r2SCAN0 gives AlB2-type manganese diboride (P6/mmm) a lattice parameter a of 3.040 Å and a lattice parameter c of 3.172 Å. Experimentally, it has a = 3.005, c = 3.038 Å (diffraction).